DFT results

r²SCAN+SOC gives the (10-10) face of hexagonal HfMoSi in P-62m (18.2 Å thick film) (remark: doubtful: it includes the strain energy of another functional's geometry) a surface energy of 2.50 J/m2.

r2SCAN gives B_i^{0} in tetragonal V2Ru in I4/mmm (27-atom supercell) a density of states N(E) averaged over approximately EF ± 0.4 eV of 0.801 states/eV per atom.

PET-OMat-S (machine-learned potential) predicts that hexagonal Zr3Ta3NiGe2 in P-62m has an E_f of -0.32 eV per atom.

PBEsol predicts that Cd_Mg in tetragonal MgIn2 in I4/mmm (substitution level 1/9) has a density of states N(E) averaged over approximately EF ± 0.4 eV of 0.431 states/eV per atom.

MS0 gives Hf2Ge in I4/mcm a density of states N(E) averaged over approximately EF ± 0.4 eV of 0.409 states/eV per atom.

Experiment gives Rh2NiGe (Fm-3m) a saturation moment per atom of 0.1425 μB (4.2 K, magnetization). HSE06 predicts that cubic Rh2NiGe in Fm-3m (remark: doubtful: the cells may be in different spin or electronic states, so their differences needn't come from the stated change) has a magnetization M of 0.38 μB per atom.

PBEsol gives Sc substituting for Hf in Ti2Hf2MoC5 in R-3m (1 in 8) (remark: doubtful: the cell isn't fully relaxed) a density of states N(E) averaged over approximately EF ± 0.4 eV of 0.239 states/eV per atom.

PET-OMat-S (machine-learned potential) gives V_Y^{0} in monoclinic Y2Cu2Ga in C2/m (35-atom simulation cell, with respect to the elemental phases) a formation energy of 2.05 eV.

HSE12s predicts that tetragonal Sr2TiRuO6 in P4/mmm (remark: doubtful: a missing or small moment may come from starting with too little spin, or none) has a V/N of 11.7 Å³ per atom.

TM gives Ba2LiAg3In2Ge2 in Pmm2 a density of states N(E) averaged over approximately EF ± 0.4 eV of 0.564 states/eV per atom.

PBEsol gives monoclinic InB5P3As3 in Cm a density of states N(E) averaged over approximately EF ± 0.4 eV of 0.119 states/eV per atom.

TM predicts that monoclinic V5Ni in C2/m has a density of states N(E) averaged over approximately EF ± 0.4 eV of 1.212 states/eV per atom.

LDA predicts that H_i^{0} in orthorhombic Zr4C3O in Cmmm (32-atom supercell) has a density of states N(E) averaged over approximately EF ± 0.4 eV of 0.259 states/eV per atom.

PBEsol predicts that the (101) face of tetragonal MnAu4Ag in P4/mmm (9.4 Å thick film) (remark: not the ground state) has a WF of 4.86 eV.

LDA predicts that Ga_As^{0} (site 3 of 3) in rhombohedral Ga6AlAs7 in R3 (42-atom simulation cell, with respect to the elemental phases) (remark: doubtful: it includes the strain energy of another functional's geometry) has a formation energy of 2.11 eV.

SevenNet-l3i5 (machine-learned potential) predicts that MnIr2Al3 in P4/mmm has a second-order elastic constant C44 of 88.82 GPa, a Poisson's ratio from the Hill-averaged bulk and shear moduli of 0.353, an isotropic aggregate VP of 4.207 km/s, a S-wave velocity of the polycrystalline material of 2.006 km/s and a ΘD (elastic) of 281.8 K.

HSE06 gives orthorhombic Cd3Zn5Se8 in Pmm2 a computed maximum gap around the Fermi energy of 1.932 eV and a computed energy gap between occupied and unoccupied states of 1.932 eV.

r2SCAN gives O_i^{0} in cubic LiAl5O8 in P4_332 (56-atom simulation cell, with respect to the elemental phases) a formation energy of 3.02 eV.

r2SCAN gives Sc_Ta in monoclinic Ta2W3Mo2 in C2/m (dopant: Sc, 25%) a unit-cell parameter a of 9.630 Å, a lattice constant b of 4.511 Å, a c-axis length of 5.326 Å, an average nearest-neighbor distance at the 14-coordinate dopant site of 2.966 Å and an atomic volume change ΔΩ/Ω0 of 0.651 %.

LDA gives the (110) face of tetragonal Sc3Ru2Cu in P4/mmm (9.1 Å thick film) (remark: doubtful) a density of states N(E) averaged over approximately EF ± 0.2 eV of 0.713 states/eV per atom.

WC gives monoclinic Rh2AsBi in P2_1/c a computed band-gap energy of 0.00 eV.

HSE03 predicts that B_i^{0} in orthorhombic MgRh3B in Amm2 (30-atom supercell) has a density of states N(E) averaged over approximately EF ± 0.4 eV of 0.486 states/eV per atom.

r2SCAN gives Mg_Bi in trigonal PtAgBi2 in P-3m1 (substitution level 1/18) a unit-cell parameter a of 4.437 Å, a c-axis length of 5.704 Å, an average nearest-neighbor distance at the 6-coordinate dopant site of 2.859 Å and an atomic volume change ΔΩ/Ω0 of -1.014 %.

MS2 predicts that Hf5Ge3 in P63/mcm has a density of states N(E) averaged over approximately EF ± 0.4 eV of 0.489 states/eV per atom.

HSEsol predicts that the (101) face of tetragonal lanthanum tantalate (LaTaO4) in I4_1/a (9.7 Å thick film) has a computed band-gap energy of 5.42 eV.

r²SCAN+SOC predicts that the (110) face of tetragonal TiNb in P4/mmm (9.7 Å thick film) has a WF of 4.67 eV.

r²SCAN+D3(BJ) gives Cl_S (site 1 of 4) in trigonal Hf3Zr2S8Te2 in P-3m1 (substitution level 1/32) a unit-cell parameter a of 3.693 Å, a c-axis length of 30.49 Å, an average nearest-neighbor distance at the 3-coordinate dopant site of 2.666 Å and an atomic volume change ΔΩ/Ω0 of -0.232 %.

r2SCAN predicts that trigonal Ca2IrZn6 in P-3m1 has a V/N of 17.8 Å³ per atom.

PBEsol predicts that tetragonal Sc2ZrGa9 in P4/mmm has a density of states N(E) averaged over approximately EF ± 0.4 eV of 0.355 states/eV per atom.

r2SCAN gives a slab model of the (101) surface of Sc5Cu4Al (around 13 Å thick, {510} surface in the parent cubic setting, substitutional Ag on the outermost Cu sites) (remark: doubtful) a WF of 3.63 eV.

HSE06+D3(BJ) predicts that V_Se^{0} in monoclinic NbWS3Se in Pm (36-atom simulation cell, with respect to the elemental phases) (remark: doubtful: it includes the strain energy of another functional's geometry) has a formation energy of 3.19 eV.

PBEsol gives orthorhombic Pd4Sn in Fdd2 an E_f of -0.37 eV per atom.